[SCAN+rVV10] Cu2HgSnS4 (Ama2, #40): DOS within ~0.4 eV of EF = 0.269 states/eV per atom
[BLYP] BaAg2SnSe4 (P-42c) (remark: doubtful: the cell's symmetry or starting geometry may have kept it from a lower structure): DOS within ~0.4 eV of EF = 0.367 states/eV per atom
[DFT-r2SCAN] FeBiO4 (I41/a, #88), under 3 GPa pressure: DOS within ~0.4 eV of EF = 0.237 states/eV per atom, spin polarisation near the Fermi level = 54.13 %, highest spin moment of any atom = 2.723 μ_B
[optB88-vdW] Sn5Ge10Pb (P3m1, #156), -2% biaxial strain parallel to (0001): DOS within ~0.4 eV of EF = 0.132 states/eV per atom
[DFT-r2SCAN] chromium sesquiselenide (P-31c, #163), +2% biaxial strain parallel to (0001): DOS within ~0.4 eV of EF = 0.159 states/eV per atom, spin polarisation near the Fermi level = 87.22 %, highest spin moment of any atom = 3.242 μ_B, E_strained − E_unstrained = 6.346 meV atom⁻¹, average in-plane stress (σxx + σyy)/2 (tensile > 0) = 2.483 GPa; vs experiment: unstrained Cr2Se3 (R-3): ordered moment 2.6 μB (for Cr, 6.5 K, quoted from the magnetic structure study of Adachi et al.)
[DFT-PBEsol] Mn5FeC2 (Pmn21, #31), under 2 GPa pressure: DOS within ~0.4 eV of EF = 1.139 states/eV per atom
[optPBE-vdW] Hf2CoNiSi2Ge2 (P1, #1), ordered, space group P1, 50% unlike pairs: DOS within ~0.4 eV of EF = 0.384 states/eV per atom
[DFT-r2SCAN] Fe2NiB (I-4, #82), ε_[001] = +1%, uniaxial: DOS within ~0.4 eV of EF = 0.640 states/eV per atom, spin polarisation near the Fermi level = -50.57 %, highest spin moment of any atom = 2.757 μ_B, E_strained − E_unstrained = 0.899 meV atom⁻¹, axial stress under uniaxial loading (tensile positive) = 2.844 GPa
[WC] Pb4Hg2Se5Te (P-3m1, #164): DOS within ~0.4 eV of EF = 0.233 states/eV per atom
[vdW-DF-cx] Ti2TaMoGeSi (Pm, #6), shear strain of +2.4% between the [001] and [010] directions: DOS within ~0.4 eV of EF = 0.702 states/eV per atom
[DFT-r2SCAN] LaY2O4 (Cmcm, #63), lattice fixed to that of LaSc2O4: DOS within ~0.4 eV of EF = 0.180 states/eV per atom, G_VRH = 86.03 GPa, VRH-averaged elastic modulus E = 233.7 GPa, VRH Poisson's ratio = 0.358, longitudinal acoustic velocity (polycrystalline average) = 7.407 km s⁻¹, polycrystalline transverse sound velocity = 3.482 km s⁻¹
[TASK] LuCo3CuC (P6/mmm, #191), ε_[0001] = -0.8%, uniaxial: DOS within ~0.4 eV of EF = 0.864 states/eV per atom